Computed values

| Crystal | Symmetry | Case | experimental value | Theory | Remark | Result |
|---|---|---|---|---|---|---|
| MnPt6Ni5 | No. 123 | - | - | PET-OMat-S (machine-learned potential) | - | polycrystalline shear modulus in the Voigt-Reuss-Hill approximation 93.36 GPa; Hill Young's modulus E_H 245.8 GPa; C11 379.7 GPa; C12 128.8 GPa; C13 178.0 GPa; C33 283.0 GPa |
| Ru3Mo2NiCu2 | No. 21 | - | - | PET-OMat-S (machine-learned potential) | - | polycrystalline shear modulus in the Voigt-Reuss-Hill approximation 65.24 GPa; Hill Young's modulus E_H 179.1 GPa; Voigt-Reuss-Hill Poisson ratio ν_VRH 0.372; isotropic aggregate V_P 5.521 km/s; shear sound speed (polycrystalline) 2.490 km/s; elastic-constant Debye temperature T_D 351.7 K |
| Al2AsSb | R3m | - | - | PET-MAD-S 1.6 (machine-learned potential) | - | polycrystalline shear modulus in the Voigt-Reuss-Hill approximation 31.94 GPa; Hill Young's modulus E_H 80.89 GPa; C11 103.3 GPa; C12 35.45 GPa; C13 31.02 GPa; C33 118.0 GPa |
| Janus SnSSe | No. 156 | - | - | optB88-vdW | - | polycrystalline shear modulus in the Voigt-Reuss-Hill approximation 19.07 GPa; Hill Young's modulus E_H 48.22 GPa; C11 102.5 GPa; C12 29.04 GPa; C13 17.69 GPa |
| Fe3Co2Ni7 | No. 47 | - | - | MACE-MPA-0 (machine-learned potential) | - | polycrystalline shear modulus in the Voigt-Reuss-Hill approximation 99.91 GPa; Hill Young's modulus E_H 257.2 GPa |
| TaNiSi | No. 216 | - | - | MACE-MPA-0 (machine-learned potential) | - | polycrystalline shear modulus in the Voigt-Reuss-Hill approximation 81.82 GPa; Hill Young's modulus E_H 219.8 GPa; C11 340.6 GPa; C12 179.6 GPa; C44 82.71 GPa; Voigt-Reuss-Hill Poisson ratio ν_VRH 0.343 |
| ordered LiTa0.5Nb0.5O3 | No. 25 | - | - | MACE-MPA-0+D3(BJ) (machine-learned potential) | - | polycrystalline shear modulus in the Voigt-Reuss-Hill approximation 57.65 GPa; Hill Young's modulus E_H 148.8 GPa; Voigt-Reuss-Hill Poisson ratio ν_VRH 0.290; isotropic aggregate V_P 6.238 km/s; shear sound speed (polycrystalline) 3.390 km/s; elastic-constant Debye temperature T_D 482.6 K |
| ordered Sn0.5Si0.5C | No. 156 | - | - | SevenNet-l3i5 (machine-learned potential) | - | polycrystalline shear modulus in the Voigt-Reuss-Hill approximation 96.41 GPa; Hill Young's modulus E_H 244.7 GPa; C11 307.6 GPa; C12 126.2 GPa; C13 86.02 GPa; C33 381.2 GPa |
| Fe3Pt2Pd3Ag4 | No. 10 | - | - | PET-OMat-S (machine-learned potential) | not the ground state | polycrystalline shear modulus in the Voigt-Reuss-Hill approximation 48.78 GPa; Hill Young's modulus E_H 131.0 GPa |
| ilmenite-type ZnSnO3 | No. 148 | - | - | rigid-ion Morse (force field) | - | polycrystalline shear modulus in the Voigt-Reuss-Hill approximation 58.51 GPa; Hill Young's modulus E_H 155.2 GPa; C11 289.8 GPa; C12 114.1 GPa; C13 78.78 GPa; C33 232.1 GPa |
| TeMoO6 | No. 123 | - | - | PET-MAD-S 1.6 (machine-learned potential) | - | polycrystalline shear modulus in the Voigt-Reuss-Hill approximation 127.6 GPa; Hill Young's modulus E_H 315.9 GPa; C11 569.0 GPa; C12 16.63 GPa; C13 19.38 GPa; C33 560.2 GPa |
| fluorite-type PtGa2 | Fm-3m | - | - | MACE-MPA-0 (machine-learned potential) | - | polycrystalline shear modulus in the Voigt-Reuss-Hill approximation 16.64 GPa; Hill Young's modulus E_H 47.01 GPa; C11 104.2 GPa; C12 82.25 GPa; C44 22.02 GPa; Voigt-Reuss-Hill Poisson ratio ν_VRH 0.412 |
| Nb3Mn3Al2 | No. 160 | - | - | PET-OMat-S (machine-learned potential) | - | polycrystalline shear modulus in the Voigt-Reuss-Hill approximation 57.07 GPa; Hill Young's modulus E_H 149.8 GPa; C11 216.7 GPa; C12 90.51 GPa; C13 88.17 GPa; C33 228.7 GPa |
| L12 Pd3Pt | No. 221 | - | - | SevenNet-l3i5 (machine-learned potential) | - | polycrystalline shear modulus in the Voigt-Reuss-Hill approximation 56.96 GPa; Hill Young's modulus E_H 155.3 GPa; C11 229.7 GPa; C12 168.7 GPa; C44 86.39 GPa; Voigt-Reuss-Hill Poisson ratio ν_VRH 0.363 |
| Au3In4Sn2 | No. 164 | P-3m1 ordering, 67% unlike pairs | - | PET-OMat-S (machine-learned potential) | - | polycrystalline shear modulus in the Voigt-Reuss-Hill approximation 14.25 GPa; Hill Young's modulus E_H 38.59 GPa; energy per atom referenced to the P3m1 atomic arrangement -2.558 meV/atom; Voigt-Reuss-Hill Poisson ratio ν_VRH 0.354; isotropic aggregate V_P 2.587 km/s; shear sound speed (polycrystalline) 1.230 km/s |
| ordered CuIn0.5Al0.5O2 | No. 164 | - | - | PBE | - | polycrystalline shear modulus in the Voigt-Reuss-Hill approximation 46.38 GPa; Hill Young's modulus E_H 125.1 GPa; C11 183.9 GPa; C12 80.91 GPa; C13 96.75 GPa |
| rhombohedral GeSe | - | - | - | PBEsol | - | polycrystalline shear modulus in the Voigt-Reuss-Hill approximation 35.97 GPa; Hill Young's modulus E_H 87.34 GPa; C11 121.4 GPa; C12 25.11 GPa; C13 31.57 GPa; C33 60.11 GPa |
| cubic perovskite PbSnO3 | - | - | - | LAK | - | polycrystalline shear modulus in the Voigt-Reuss-Hill approximation 92.03 GPa; Hill Young's modulus E_H 233.3 GPa; C11 291.9 GPa; C12 105.3 GPa; C44 91.20 GPa |
| hexagonal La2O3 | P-3m1 | - | - | PBE | - | polycrystalline shear modulus in the Voigt-Reuss-Hill approximation 37.13 GPa; Hill Young's modulus E_H 100.6 GPa; C11 198.2 GPa; C12 118.0 GPa; C13 77.65 GPa |
| 4H-Ag | P63/mmc | started as P63/mmc | Ag (Fm-3m): shear modulus 27 GPa, Young's modulus 79 GPa (polycrystal, 291 K, worked, static or longitudinal vibrations), longitudinal speed of sound 3600 m/s (typical value), transverse speed of sound 1.61 km/s (polycrystal, 295 K); Ag (phase not stated): Poisson's ratio 0.37 (drawn, annealed) | GFN1-xTB (tight binding) | - | polycrystalline shear modulus in the Voigt-Reuss-Hill approximation 25.85 GPa; Hill Young's modulus E_H 72.03 GPa; energy relative to the face-centred cubic (fcc) structure 4.51 meV/atom; Voigt-Reuss-Hill Poisson ratio ν_VRH 0.393; isotropic aggregate V_P 3.939 km/s; shear sound speed (polycrystalline) 1.653 km/s |
| Hg2STe | P-4m2 | - | - | PBEsol | doubtful | polycrystalline shear modulus in the Voigt-Reuss-Hill approximation 11.94 GPa; Hill Young's modulus E_H 33.16 GPa; C11 73.62 GPa; C12 31.69 GPa; C13 43.62 GPa; C33 59.56 GPa |
| SnGeC6 | P-42m | - | - | GFN1-xTB (tight binding) | - | polycrystalline shear modulus in the Voigt-Reuss-Hill approximation 162.9 GPa; Hill Young's modulus E_H 409.2 GPa; C11 402.6 GPa; C12 225.6 GPa; C13 183.9 GPa |
| Sc2ZnSiO6 | No. 187 | - | - | MACE-MPA-0 (machine-learned potential) | - | polycrystalline shear modulus in the Voigt-Reuss-Hill approximation 33.32 GPa; Hill Young's modulus E_H 90.75 GPa; C11 204.7 GPa; C12 151.8 GPa; C13 93.88 GPa; C33 88.24 GPa |
| InCu3O2 | No. 166 | - | - | SevenNet-0 (machine-learned potential) | doubtful: it relaxed to a cell whose proportions differ from the given one's by over 8% | polycrystalline shear modulus in the Voigt-Reuss-Hill approximation 14.80 GPa; Hill Young's modulus E_H 41.70 GPa; C11 100.7 GPa; C12 57.68 GPa; C13 61.29 GPa; C33 132.1 GPa |